Computed values

Sn4SeS3Te4 (space group Cm, No. 8) by DFT-HSE06 -> calculated band gap 0.00 eV
L12 TiPt3 (space group Pm-3m), Y substituting for Ti, 1 in 8 by DFT (LDA) (remark: doubtful: it includes the strain energy of another functional's geometry) -> substitution energy -0.73 eV
Sc2Au3Ag, (110)-oriented film, roughly 12 Å in thickness, outermost Ag sites occupied by Zn by DFT-PBEsol -> work function 4.29 eV
BaAs2P (space group C2/m, No. 12) by SCAN+rVV10 -> hole mass (harmonic mean over directions) 0.560 m_e
Mg3TiCo4 (space group P4/mmm) by MVS -> density of states within about 0.4 eV of the Fermi level 1.236 states/eV per atom
Al2B6N5P3 (space group P3m1, No. 156), sulfur dopant on a phosphorus site (site 1 of 3), S doping level: 8.33% by DFT-HSE06 -> calculated widest gap near the Fermi level 0.827 eV, calculated gap between filled and empty levels 0.000 eV
NbMoSe4, neutral niobium vacancy in a sheet, 36-atom supercell by optB88-vdW -> density of states within about 0.4 eV of the Fermi level 0.457 states/eV per atom
Fe2Ni5 (space group C2/m, No. 12) by DFT-r2SCAN -> magnetic moment 1.30 μB/atom
CdHgSSe (space group Pmn21) by DFT-r2SCAN -> formation energy -0.50 eV/atom
Zn2VO4 (space group Imma), In substituting for Zn (6-fold site), 1 in 8 by DFT-HSE06 -> substitution energy 0.71 eV
WTi3O8 (space group Pmm2), neutral F interstitial, 24-atom cell, from the pure elements by DFT-HSE06 (remark: doubtful: it includes the strain energy of another functional's geometry) -> formation energy -3.61 eV
ZnVO3 (space group Cmcm), (010) surface, 20.3 Å film by BEEF-vdW -> ionization potential 5.50 eV
NaCl-type SnTe, platinum dopant on a tin site, sublattice concentration 1/16 by DFT-r2SCAN -> lattice constant a 6.305 Å, mean distance from the doped site to its 6 nearest neighbours 2.887 Å, change in volume per atom -3.069 %
beta-BiTaO4, niobium dopant on a tantalum site (site 1 of 2), sublattice concentration 1/4 by DFT-r2SCAN -> calculated widest gap near the Fermi level 3.231 eV, calculated gap between filled and empty levels 3.231 eV [experiment: undoped BiTaO4 (P-1): band gap = 2.77 eV (powder, UV-visible diffuse reflectance)]
ZrMoAl6 (space group P4/mmm, No. 123) by vdW-DF-cx -> density of states within about 0.4 eV of the Fermi level 0.395 states/eV per atom
Y5Si3 (space group Fmmm, No. 69), aluminum dopant on a silicon site (10-fold site), sublattice concentration 1/12 by DFT-PBEsol -> density of states within about 0.4 eV of the Fermi level 1.080 states/eV per atom
HfNbNiSi2 (space group C2/m, No. 12), (010) surface, 7.6 Å slab by DFT-PBEsol -> density of states within about 0.2 eV of the Fermi level 0.663 states/eV per atom
AuAg4In, (100) film, about 13 Å thick (on the ordered crystal's own axes) by DFT-HSE06 -> work function 4.11 eV
La2RuN3 (space group Immm, No. 71) by DFT-r2SCAN -> density of states within about 0.4 eV of the Fermi level 0.649 states/eV per atom
Mg2Au3Cu (space group Cmmm, No. 65) by DFT-r2SCAN -> lattice constant a 4.503 Å, lattice constant b 13.52 Å, lattice constant c 6.447 Å, density 11.90 g/cm³, mean distance to the nearest neighbour 2.726 Å, shortest distance between two atoms 2.693 Å
Sc2ZnVO6 (space group P1), neutral O vacancy (site 5 of 6), 30-atom cell by HISS (remark: doubtful) -> calculated widest gap near the Fermi level 2.833 eV
RbAlSbH (space group R3m, No. 160), (11-20) surface, 4.4 Å slab by DFT-PBEsol -> electron affinity 2.05 eV
BaLa4FeCu4O13 (space group P4/m, No. 83), neutral oxygen vacancy (next to 2 Fe), 46-atom supercell by HSEsol -> largest spin moment on one atom 3.976 μB
Ag6Cu (space group R-3), (11-20) surface, 7.5 Å film by DFT-HSE06 (remark: doubtful) -> work function 3.90 eV